Cs2S6O19 [P-1, triclinic]
functional: r2SCAN+rVV10
total magnetic moment per atom: 0.00 μB/atom

indium telluride In3Te2 [P-3m1, trigonal], (0001) slab
functional: RPBE
E_ads of CO (RPBE): -0.01 eV
E_ads of COOH (RPBE): 0.51 eV
CO adsorption energy minus COOH adsorption energy using the RPBE functional: -0.53 eV

Zn3AsTe2 [P6_3mc, hexagonal]
functional: r2SCAN+rVV10
bulk modulus B: 54 GPa

potassium niobium oxide KNb2O4 [Pmmn, orthorhombic]
functional: DFT (PBEsol)
bulk modulus B: 99 GPa

cobalt telluride CoTe3 [P2_1/c, monoclinic]
functional: r2SCAN+rVV10
volume per atom: 23.9 Å³ per atom

TlBa4InTa2O12 [I4_1/a, tetragonal], (100) slab
functional: DFT (r2SCAN)
surface energy per unit area: 1.12 J/m2

Rb3Ba4Ca8Si5As2 [P4/mmm]
functional: r2SCAN+rVV10
volume per atom: 35.2 Å³ per atom

Be2B2PN5 [C2, monoclinic], (321) slab
functional: DFT (r2SCAN)
remark: may be polar
surface energy per unit area: 2.57 J/m2

CsRhPtGe2 [I-4m2]
functional: DFT (r2SCAN)
total magnetic moment per atom: 0.00 μB/atom

Ni2PdGa3 intermetallic [Cmmm, orthorhombic]
functional: DFT (r2SCAN)
ρ_calc: 7.97 g/cm³
energy above the convex hull of competing phases: 66 meV per atom
cohesive energy (E_coh): 4.06 eV per atom
density of states at the Fermi level: 0.40 per eV per atom

ordered In2Se2.5S0.5 [I-4m2, tetragonal]
functional: DFT (r2SCAN)
bulk modulus B: 47 GPa

barium mercury selenide BaHgSe [P6_3/mmc, hexagonal]
functional: r2SCAN+rVV10
bulk modulus B: 37 GPa

rh-indium oxide, (01-12) slab
functional: DFT (r2SCAN)
surface energy per unit area: 1.32 J/m2

Ag6NbP5N12 [Pc, monoclinic]
functional: r2SCANh
ρ_calc: 6.34 g/cm³

thallium barium copper fluoride Tl2Ba2Cu3F12 [Pn-3, cubic]
functional: DFT (r2SCAN)
largest site-resolved magnetic moment: 0.76 μ_B
μ_0M_s: 0.12 T
E(lowest non-FM order) − E(FM): 8 meV per magnetic atom

red zinc diphosphide, (001) slab
functional: the study of adsorption in HSE06+D4 (starting from r2SCAN's structures)
E_ads of CO (HSE06+D4): -0.47 eV

MoAs23Te12Se24 [Pm]
functional: r2SCAN+rVV10
modulus of rigidity: 19 GPa
Young modulus: 45 GPa

iridium copper germanide Ir7CuGe8 [Pm, monoclinic], (021) slab
functional: DFT (r2SCAN)
remark: on the first side of (021), nearest to Ir
r2SCAN activation energy for H2 dissociation from the gas phase: 0.04 eV
E_TS for H2 dissociation in r2SCAN: 0.04 eV

tungsten iridium zinc carbide W3Ir2ZnC [Fd-3m, cubic]
functional: DFT (PBEsol)
computed band gap E_g: 0.00 eV

La5PdTe4 [I4/m]
functional: DFT (r2SCAN)
bulk modulus B: 54 GPa

TiNi5Pb2 intermetallic [I4/mmm, tetragonal], (001) slab
functional: RPBE
adsorption energy of atomic hydrogen at the GGA-RPBE level: -0.27 eV

gallium tantalate (GaTaO4) [I4_1md, tetragonal]
functional: hybrid DFT (HSE06)
computed smallest direct gap: 4.03 eV
computed E_gap with SO coupling: 4.03 eV
measured: GaTaO4 (P2/c): band gap 4.61 eV (powder, diffuse reflectance)

Bi3Mn2SbSeS7 [P2_1/m, monoclinic], (101) slab
functional: r2SCAN+rVV10
surface energy per unit area: 0.43 J/m2

Ca7Zn16GeSb16 [C2/m], (20-1) surface
functional: DFT (r2SCAN)
surface energy per unit area: 0.47 J/m2